First-principles data

Task: estimate the PBEsol result for Mn<sub>2</sub>CuAsSe<sub>4</sub> [Cm, monoclinic] (+2% equibiaxial strain in (001)).
Answer: net magnetic moment 0.00 μB per atom

Task: estimate the LDA result for TiF [P63mc] (at 10 GPa).
Answer: net magnetic moment 0.32 μB per atom

Q: What does HSE06 give for BiMnCaBr [Pmm2, orthorhombic] (remark: not the ground state)?
A: The net magnetic moment is 1.25 μB per atom.

Task: estimate the PBE result for Pt<sub>3</sub>FeCo<sub>4</sub> [I4/mmm, tetragonal].
Answer: net magnetic moment 1.38 μB per atom

Task: estimate the LDA result for HfVS4 [P-6m2] (+1.6% biaxial strain in the (0001) plane, other dimensions held).
Answer: net magnetic moment 0.10 μB per atom

Q: What does r²SCAN give for Li8IrO6 [R-3] (at 2.5 GPa)?
A: The net magnetic moment is 0.07 μB per atom.

In the lab, Ni0.5Pt0.5 (alloy, Fm-3m) shows a saturation moment per atom of 0.22 μB (average moment per atom).
Q: What does LDA give for PtNi [R-3m, rhombohedral]?
A: The net magnetic moment is 0.43 μB per atom.

Q: What does LDA give for Cd3MnTe4 [Pmm2] (+4.5% biaxial strain in the (001) plane, other dimensions held)?
A: The net magnetic moment is 0.00 μB per atom.

Task: estimate the PBEsol result for Cu<sub>3</sub>Pt<sub>2</sub>Fe<sub>2</sub> [I4/mmm, tetragonal].
Answer: net magnetic moment 0.88 μB per atom

Q: What does PBE+D3(BJ) give for VLaSe<sub>4</sub> [P-6m2, hexagonal]?
A: The net magnetic moment is 0.33 μB per atom.

Measurements on unstrained GaMnNi2 (Fm-3m) find a saturation moment per atom of 1.04 μB.
Q: What does PBEsol give for GaMnNi<sub>2</sub> [Fm-3m, cubic] (+1.5% equibiaxial strain in (111))?
A: The net magnetic moment is 1.01 μB per atom.

Q: What does PBE+U give for brownmillerite FeScSr<sub>2</sub>O<sub>5</sub>?
A: The net magnetic moment is 0.00 μB per atom.

Q: What does PBE give for AlRuBi<sub>2</sub>O<sub>6</sub> [R-3, rhombohedral]?
A: The net magnetic moment is 0.10 μB per atom.

Q: What does PBE give for Ru2Ni2Cd3B2 [P4/mmm]?
A: The net magnetic moment is 0.00 μB per atom.

Task: estimate the r²SCAN result for Ni2VSb [Fm-3m] (on the lattice of Ni2MnSb).
Answer: net magnetic moment 0.54 μB per atom

Q: What does PBE give for Ni<sub>5</sub>PtMn<sub>6</sub> [P2/m, monoclinic]?
A: The net magnetic moment is 2.21 μB per atom.

Task: estimate the vdW-DF-cx result for InVCSn [P3m1, trigonal] (at p = 0.5 GPa).
Answer: net magnetic moment 0.15 μB per atom

Task: estimate the rVV10 result for Co<sub>3</sub>Nb<sub>3</sub>GeSi<sub>2</sub> [P-6, hexagonal].
Answer: net magnetic moment 0.16 μB per atom

Task: estimate the r²SCAN result for Co<sub>4</sub>N [Pm-3m, cubic] (uniaxial [111] strain of +2.4%).
Answer: net magnetic moment 1.33 μB per atom

Task: estimate the WC result for SnCoAg<sub>2</sub> [Pm, monoclinic] (spins antiparallel between neighbouring (010) planes).
Answer: net magnetic moment 0.00 μB per atom

Task: estimate the PBE+U result for EuPt4In4 [P63/mmc].
Answer: net magnetic moment 0.78 μB per atom

Q: What does LDA+U give for FeSbO<sub>4</sub> [F222, orthorhombic] (+2.4% equibiaxial strain in (100))?
A: The net magnetic moment is 0.00 μB per atom.

Task: estimate the PBE result for AgBi4LiNd2 [P-4m2].
Answer: net magnetic moment 0.83 μB per atom

Q: What does r²SCAN give for NiCoSi<sub>2</sub> [Pmm2, orthorhombic] (under +3% shear between [001] and [010])?
A: The net magnetic moment is 0.12 μB per atom.